Calculated properties

Bi5Sb3Se12 (Pm), +5.4% shear deformation between [100] and [010] | MACE-MPA-0+D3(BJ) (machine-learned potential) | strain energy per atom: 6.129 meV per atom | shear stress: 1.299 GPa
NaN3 (sodium azide) (C2/m), at p = 4.5 GPa | PET-OMat-S (machine-learned potential) | cell volume per atom: 12.7 Å³/atom
GeSiSn2 (R3m), biaxial ε_∥ = +1.2%, (0001) plane | LDA | cell volume per atom: 27.4 Å³/atom
CN4Zr5 (R-3m) | LDA | density of states within about 0.2 eV of the Fermi energy: 0.322 states/eV per atom
NiAs-type molybdenum mononitride, biaxial ε_∥ = -0.75%, (11-20) plane | PBE | cell length a: 2.850 angstrom | lattice parameter c: 5.643 angstrom | crystal density: 9.142 g/cm^3 | average nearest-neighbor distance ⟨d_NN⟩: 2.170 angstrom | shortest Mo–neighbor distance in the first coordination shell: 2.170 angstrom | longest Mo–neighbour distance in the first coordination sphere: 2.172 angstrom [measured: unstrained MoN (hexagonal): density 9.18 g/cm³ (theoretical (full) density)]
Na2Cr2MnO7 (P-421m) | PBE+U | cell volume per atom: 15.5 Å³/atom
Pb2SeTe (R-3m) | HSE06 | computed smallest direct gap: 0.911 eV [measured: PbSe0.5Te0.5 (alloy, Fm-3m): band gap 0.3 eV (300 K, optical gap)]
GeSe2Sn, ultrathin sheet, strained +1.5% along both in-plane axes | HSE06 | computed electronic band gap: 1.49 eV
MnO2Zn (P3m1), (0001) plane strained biaxially by +3%, remaining dimensions unchanged | PBE | net magnetization: 1.24 μB/atom
SbZn3 (Pm-3m), fixed TiZn3 cell | WC (remark: doubtful) | Fermi-surface average of v_F: 12.60 10⁵ m/s
C6Si5Sn (P31m) | PBE+D3(BJ) | computed smallest direct gap: 2.510 eV
WHfC2 (P-6m2) | PBE | formation energy: -0.32 eV per atom
A7 antimony, -0.75% [1-100] uniaxial strain | r2SCAN | cell volume per atom: 31.4 Å³/atom [measured: unstrained Sb (R-3m): volume 30.21 Å³/atom (299 K, diffraction)]
Fe3P4Pt3Sc (Amm2), ferromagnetic (001) planes stacked antiferromagnetically | r2SCAN | density of states within about 0.4 eV of the Fermi energy: 0.410 states/eV per atom | max. atomic spin moment m_s: 1.402 Bohr magnetons
Ba3O9SnTi2 (Cmmm) | rigid-ion Morse (force field) (remark: without LO-TO splitting) | highest-frequency Γ mode without LO–TO splitting: 696 1/cm
wurtzite boron arsenide (P6_3mc) | WC | cell volume per atom: 13.7 Å³/atom [measured: BAs (F-43m): volume 13.63 Å³/atom (diffraction)]
alpha-CsPbI3 (Pm-3m) | PW91 | computed electronic band gap: 1.49 eV
MoNbS8W2 (Pmm2) | GFN1-xTB (tight binding) | density of states within about 0.4 eV of the Fermi energy: 0.296 states/eV per atom | G_VRH: 27.27 GPa | Young's modulus (Voigt–Reuss–Hill average): 70.47 GPa
RbAlO2 (rubidium aluminate) (Fd-3m), biaxial ε_∥ = -1.6%, (111) plane | PBEsol | strain energy per atom: 6.053 meV per atom | average in-plane normal stress (+ tensile, − compressive): -3.603 GPa
BiLi2S4Sb (Pmma) | PBE | cell length a: 5.589 angstrom | lattice constant b: 5.377 angstrom | lattice parameter c: 11.22 angstrom | crystal density: 4.657 g/cm^3 | average nearest-neighbor distance ⟨d_NN⟩: 2.689 angstrom
HfGeO4 (hafnium germanate) (P-4m2) | PBE (remark: doubtful: it includes the strain energy of another functional's geometry) | formation energy: -2.26 eV per atom
Li2MgSn (P4/mmm) | PBE+D3(BJ) (remark: without LO-TO splitting) | highest-frequency Γ mode without LO–TO splitting: 373 1/cm
NaBiS2 (sodium bismuth sulfide) (R-3m), biaxial ε_∥ = -1.6%, (0001) plane | PBEsol | computed smallest direct gap: 1.642 eV [measured: NaBiS2 (alloy, Fm-3m): band gap 1.4 eV (nanostructure, optical absorption)]
Cd4HgZnS6 (Cm) | PBE | shortest Hg–neighbor distance in the first coordination shell: 2.577 angstrom | longest Hg–neighbour distance in the first coordination sphere: 2.583 angstrom